First-principles data

PBEsol gives Al2Ga2N2PAs (space group Amm2, #38) (Amm2 order with 50% unlike pairs) an average volume per atom of 15.5 Å³ per atom.

r²SCAN predicts that Au2SiSe3 (space group Cc, #9) has an average volume per atom of 25.0 Å³ per atom.

MACE-MPA-0 (machine-learned potential) gives SnPb3Se2Te2 (space group Cmmm, #65) an average volume per atom of 32.3 Å³ per atom.

HSE06 predicts that WC-type molybdenum phosphide has an average volume per atom of 14.1 Å³ per atom. In the lab, MoP (P-6m2) shows a volume of 14.35 Å³/atom (diffraction).

SOGGA gives Pb4Zn2S3Te3 (space group P3m1) (at 3 GPa) an average volume per atom of 30.5 Å³ per atom.

PBEsol predicts that lanthanum oxytelluride (space group I4/mmm, #139) has an average volume per atom of 21.6 Å³ per atom. Measurements on it find a volume of 22.13 Å³/atom (diffraction).

SevenNet-l3i5 (machine-learned potential) predicts that AgScTe2 (space group I-42d, #122) has an average volume per atom of 34.9 Å³ per atom.

r²SCAN predicts that chalcopyrite zinc silicon arsenide (-3.6% biaxial strain in the (110) plane) has an average volume per atom of 20.4 Å³ per atom.